First-principles data

Within HSE03, AlC2CuO6 in R-3 (under biaxial strain of +1.5% in the (0001) plane) is found to have a calculated direct band gap of 3.247 eV. Within PBE, trinickel silicide in Pm-3m (in the Ni3Ge lattice) is found to have a K_0 of 156 GPa. C5Hf3W3 in Cm (under biaxial strain of +1% in the (001) plane) was studied in PBE, where its calculated energy gap equals 0.0 eV. W3Ta4 in R-3m was studied in PET-OMat-S (machine-learned potential), where its lowest Γ-point phonon frequency excluding acoustic modes (imaginary reported as negative) equals 19.50 1/cm. GaInO3 II (under biaxial strain of +2% in the (0001) plane) was studied in PET-OMAD-S (machine-learned potential), where its strain energy E_s equals 8.139 meV per atom and its average in-plane stress (σ_xx + σ_yy)/2 (tensile > 0) equals 5.382 GPa. Mg3O4Zn in Pm-3m (uniaxial strain ε = -3% along [111]) was studied in HSE06@PBE, where its calculated direct band gap equals 4.855 eV. Within vdW-DF-cx, I6PbSn in R3 (+0.75% shear deformation between [1-100] and [0001]) is found to have a calculated direct band gap of 0.648 eV. In experiments on Sc (P63/mmc), the highest zone-centre phonon is 230.5 cm⁻¹ (inelastic neutron scattering). Within LDA, hcp scandium in P63/mmc (remark: without LO-TO splitting) is found to have a highest phonon wavenumber at q = 0 (without LO–TO splitting) of 241 1/cm. In the lab, SrSnO3 (Pnma) shows a volume of 13.13 Å³/atom (diffraction). Within PBEsol, cubic strontium tin oxide is found to have a cell volume per atom of 13 A^3/atom. Measurements on NbN (P63/mmc) find a = 2.968, c = 5.535 Å (δ (NbN II), hexagonal, X-ray powder diffraction). Measurements on NbN (B1 (NaCl), Fm-3m) find a density of 8.43 g/cm³. Within PBEsol, δ′-NbN in P63/mmc is found to have a volumetric mass density of 8.516 g/cc, a mean nearest-neighbor separation of 2.193 Å, a lattice parameter a of 2.958 Å, a c lattice constant of 5.504 Å and a min. NN distance for Nb of 2.193 Å. InN5Sc4 in C2/m was studied in SevenNet-l3i5+D3(BJ) (machine-learned potential), where its E_form equals -1.7 eV atom⁻¹. Within PET-OMat-S (machine-learned potential), D022 TaAl3 in I4/mmm (+2% uniaxial strain along [001], other dimensions held) is found to have a lowest Γ-point phonon frequency excluding acoustic modes (imaginary reported as negative) of 156.3 1/cm. Experimentally, SiO2 (P41212) has a formation enthalpy of -215.95 kcal/mol (β-cristobalite, 298 K, low-temperature form, below 523 K). Within PBEsol, alpha-cristobalite SiO2 in P41212 is found to have an E_form of -2.9 eV atom⁻¹. dilithium metasilicate in Cmc21 was studied in LDA, where its m_h* (harmonic average over directions) equals 2.255 m₀. C5Nb2Zr3 in I4/mmm (at 20 GPa) was studied in LAK, where its near-Fermi-level density of states (DOS, window half-width ≈ 0.2 eV) equals 0.248 states/eV per atom. When unstrained NaBr (Fm-3m) is measured, the volume is 26.65 Å³/atom (305 K, diffraction). rock-salt NaBr in Fm-3m (-1.5% biaxial strain in the (111) plane) was studied in PET-MAD-S 1.6 (machine-learned potential), where its cell volume per atom equals 26 A^3/atom. C8Ta3Ti4V in C2/m (uniaxial strain ε = +1.2% along [001]) was studied in PBE, where its strain energy E_s equals 1.991 meV per atom and its uniaxial tensile stress (negative in compression) equals 5.545 GPa. AlBN2 in P-3m1 (at 3 GPa) was studied in PBE+D3(BJ), where its cell volume per atom equals 11 A^3/atom. Within r²SCAN+D3(BJ), S3Se4TeW4 in Cm (uniaxial strain ε = -0.8% along [010]) is found to have a cell volume per atom of 20 A^3/atom. MoS8Sn3 in Pm was studied in LDA, where its cell volume per atom equals 21 A^3/atom. Within PBE0, GeO4Si in Cmmm (uniaxial strain ε = +2% along [100]) is found to have a calculated direct band gap of 5.570 eV. Within SevenNet-0 (machine-learned potential), LaNi2P2 in I4/mmm is found to have an E_form of -1.0 eV atom⁻¹. Within r2SCAN, InGaAs2 in P3m1 is found to have a cell volume per atom of 26 A^3/atom. C2SiTi in P3m1 (under biaxial strain of +3% in the (0001) plane) was studied in PBEsol (remark: doubtful), where its m_h* (harmonic average over directions) equals 1.694 m₀. When CaCuP (hexagonal, planar Cu-P sheets, P63/mmc) is measured, the optical gap is 2.5 eV (film, optical transmission and reflection). CaCuP in P63/mmc (+1% (0001) biaxial strain, out-of-plane dimension fixed) was studied in r2SCAN (remark: doubtful: the gap is so narrow that the bands may be crossed or inverted), where its calculated energy gap equals 0.1 eV. NbSi2Ti in Fm-3m was studied in r²SCAN+rVV10, where its near-Fermi-level density of states (DOS, window half-width ≈ 0.2 eV) equals 0.947 states/eV per atom and its mean carrier speed at the Fermi energy equals 3.679 10⁵ m/s. An isolated sheet of vanadium(IV) selenide (both in-plane lattice constants changed by +1.6%) was studied in SevenNet-0 (machine-learned potential) (remark: not the ground state; without LO-TO splitting), where its highest phonon wavenumber at q = 0 (without LO–TO splitting) equals 251 1/cm. GeNi2Ru in Fm-3m was studied in vdW-DF, where its E_form equals 0.2 eV atom⁻¹. Within PET-OMAD-S+D3(BJ) (machine-learned potential), AsLi2Na in Fm-3m is found to have a longitudinal sound velocity v_l (polycrystalline) of 5.179 km/s, a v_t (polycrystal) of 3.227 km/s and a Debye characteristic temperature from elastic data of 429.7 K. BBaF10P in P-62m was studied in PBE (remark: doubtful), where its m_h* (harmonic average over directions) equals 7.382 m₀. TaNbP2 in Pmm2 (Pmm2 order with 38% unlike pairs) was studied in RPBE, where its near-Fermi-level density of states (DOS, window half-width ≈ 0.4 eV) equals 0.222 states/eV per atom. Ge2InSbTe5 in P3m1 (P3m1 ordering, 20% unlike pairs) was studied in LDA (remark: doubtful: the gap is so narrow that the bands may be crossed or inverted), where its calculated energy gap equals 0.1 eV.